B3P2As [Cmc21]
functional: SevenNet-l3i5 (machine-learned potential)
bulk modulus: 148 GPa

ordered Al₂Se₁.₅Te₁.₅ [P2/m, no. 10], biaxially strained by +1.5% in the (001) plane
functional: r2SCAN+rVV10
density of states within about 0.2 eV of the Fermi level: 0.112 states/eV per atom

ordered AlSb₀.₂₅As₀.₇₅ [P4̄3m, no. 215]
functional: LDA+SOC
bulk modulus: 69 GPa

LaCuGa₃ [I4̄m2, no. 119]
functional: LAK
density of states within about 0.2 eV of the Fermi level: 0.246 states/eV per atom

cubic Laves phase HfZn₂
functional: vdW-DF-cx
calculated band gap: 0.0 eV
experiment: band gap = 0 eV (cubic Laves, MgCu2 type, a metal, no gap)

ordered ZnS₀.₇₅Se₀.₂₅ [P3m1, no. 156], uniaxial strain ∥ [112̄0]: -1%
functional: Stillinger-Weber (force field)
volume: 21 Å³ per atom

TiNbCo₆ [P6̄m2, no. 187]
functional: MACE-MPA-0 (machine-learned potential)
volume: 12 Å³ per atom

beta-mercury(II) sulfide, using the CdS cell parameters
functional: optB88-vdW
bulk modulus: 63 GPa
experiment: unstrained HgS (cinnabar): bulk modulus = 19.4 GPa (isothermal, powder XRD)

VMo₂NbO₈ [Pmmm, no. 47], external pressure of 6 GPa
functional: r2SCAN
remark: doubtful
longest distance from V to its first shell of neighbours: 1.961 Å
change in volume: -2.127 %

RhCu₂Al₆ [I4/mmm, no. 139], external pressure of 3 GPa
functional: LDA
lattice constant a: 4.008 Å
lattice constant c: 17.07 Å
density: 4.744 g/cm³
mean distance to the nearest neighbour: 2.452 Å
mean distance from the Rh site to its 8 nearest neighbours: 2.476 Å

delta′-niobium(III) nitride [P6₃/mmc, no. 194]
functional: r2SCAN
volume: 11 Å³ per atom
experiment: volume = 10.55 Å³/atom (diffraction)

Ba₂NiGe₂O₇ [P2₁2₁2, no. 18]
functional: PBE+U
volume: 17 Å³ per atom

MgCd3Zn2O6 [P3m1]
functional: PBE
volume: 15 Å³ per atom

Hf₂SSeTe₂ [P3m1, no. 156]
functional: PBE
remark: doubtful
density of states within about 0.2 eV of the Fermi level: 0.346 states/eV per atom

rock-salt SnSb [Fm-3m]
functional: LDA
remark: doubtful: the k-mesh, or the interpolation on it, may be too coarse
density of states within about 0.2 eV of the Fermi level: 0.420 states/eV per atom
mean Fermi velocity: 14.01 10⁵ m/s

AgInCl₄ [C2/m, no. 12]
functional: PBE+D3(BJ)
lattice constant a: 11.83 Å
lattice constant b: 3.819 Å
lattice constant c: 6.814 Å
density: 4.023 g/cm³
mean distance to the nearest neighbour: 2.563 Å
β of the conventional cell: 102.2 °